In4GaP3Sb2 (space group R3m), -0.8% biaxial strain in the (11-20) plane by r²SCAN => elastic strain energy 1.081 meV per atom, mean in-plane stress (negative in compression) -0.845 GPa
Ag₂Ga₂S₃Te (space group C2, monoclinic), +1.5% biaxial strain in the (010) plane, other dimensions held by AM05 => elastic strain energy 3.745 meV per atom, mean in-plane stress (negative in compression) 1.812 GPa
YPd2Ge2 (space group I4/mmm), +0.5% uniaxial strain along [100] by HSE06 => computed E_g 0.00 eV
tantalum niobium cobalt germanide Ta₃NbCo₄Ge₄ (space group P4̄3m, cubic), +1% uniaxial strain along [110] by r2SCAN+rVV10 => average volume per atom 15.1 Å3/atom
MgMo2Au3 (space group P4/mmm) by HSE06 => heat of formation 0.14 eV atom⁻¹
SrPdAuGe2 (space group F222) by LDA => density of states N(E) averaged over approximately E_F ± 0.4 eV 0.444 states/eV per atom
beryllium zinc sulfide BeZn₃S₄ (space group P4̄3m, cubic) by r²SCAN => crystallographic density D_x 3.806 g cm⁻³, average nearest-neighbor distance ⟨d_NN⟩ 2.213 Å, a 5.259 Å, mean distance between the beryllium site and the 4 closest atoms 2.146 Å
cesium strontium bismuth bromide CsSrBiBr₆ (space group P312, trigonal) by r²SCAN (remark: doubtful) => hole eff. mass (directional harmonic avg.) 9.226 m0
Si (space group Ia-3) by r²SCAN => average volume per atom 18.4 Å3/atom; vs expt.: volume = 18.26 Å³/atom (diffraction)
Cr2TiNbHf2N6 (space group C2) by HSE06 => magnetic moment 0.42 μ_B/atom
cadmium mercury zinc sulfide CdHgZn₂S₄ (space group P4̄2m, tetragonal) by Stillinger-Weber (force field) => lowest Γ-point phonon frequency excluding acoustic modes (imaginary reported as negative) 95.16 cm^-1
Cd₃SeTe₂ (space group C2/c, monoclinic) by HSE06 (remark: doubtful: it includes the strain energy of another functional's geometry) => heat of formation -0.46 eV atom⁻¹